Computed values

Task: estimate the PBEsol result for tetragonal BaAgIn6 (space group P4/mmm).
Answer: volumetric mass density 7.196 g cm⁻³, mean distance to the closest neighbouring atom 2.958 Å, unit-cell edge length a 4.934 Å, lattice parameter c 8.854 Å and ⟨d⟩ from the In site to its 5 NNs 2.905 Å

Task: estimate the HSE06@PBE result for CuAu-ordered Ga0.5Al0.5N (space group P-4m2) (external pressure of 16 GPa).
Answer: calculated direct band gap 4.803 eV

In the lab, Zn (P63/mmc) shows a volume of 15.21 Å³/atom (diffraction).
Task: estimate the r2SCAN result for Zn (space group Fm-3m).
Answer: volume per atom 14.3 Å³/atom

Task: estimate the MACE-MPA-0 (machine-learned potential) result for SrAg2Au (space group R3m).
Answer: volume per atom 25.4 Å³/atom

Q: What does PBEsol give for hexagonal ScCu2 (space group P6/mmm)?
A: The density of states within about 0.2 eV of the Fermi energy is 0.707 states/eV per atom, the ⟨v_F⟩ is 4.300 10⁵ m/s, the direction-averaged Drude plasma frequency is 5.535 eV, the Drude ħω_p (ab-plane component) is 6.005 eV, the c-axis Drude plasma frequency is 4.449 eV and the directionally averaged resistivity–mean free path product is 8.586 10⁻¹⁶ Ω m².

Q: What does SevenNet-0 (machine-learned potential) give for orthorhombic NbMo2Si6 (space group C222) (biaxial ε_∥ = -1%, (001) plane)?
A: The volume per atom is 13.9 Å³/atom.

Task: estimate the HSE06 result for InBiO2 (space group P63/mmc) (-2.4% biaxial strain in the (11-20) plane) (remark: without LO-TO splitting).
Answer: highest optical phonon frequency at Γ 580 cm⁻¹

Q: What does PBEsol give for monoclinic ZnSiPSb (space group Cc) ((001) biaxial strain, ε_∥ = +1.5%, ε_⊥ = 0) (remark: without LO-TO splitting)?
A: The highest optical phonon frequency at Γ is 439 cm⁻¹.